Computed values

| Crystal | Space group | Theory | Volume per atom [Å3/atom] | observed |
|---|---|---|---|---|
| MgH2 | Pbca | r2SCAN | 8.9 | MgH2 (P42/mnm): volume 10.27 Å³/atom (diffraction) |
| SnCrF4 | C2/c, #15 | r2SCAN+U | 14.6 | - |
| CrZrSi | I4/mmm, #139 | r2SCAN | 16.6 | - |
| Cu3Ag4F10 | I4/mmm, #139 | r2SCAN | 12.8 | - |
| AlCrMg14 | Amm2, #38 | r2SCAN | 21.5 | - |
| C8H8I2 | P21/c | r2SCAN+rVV10 | 12.6 | volume 12.92 Å³/atom (89 K, diffraction) |
| RhCrV6 | Cmmm, #65 | r2SCAN | 13.0 | - |
| Ir6TaSc | P4/mmm, #123 | r2SCAN | 14.9 | - |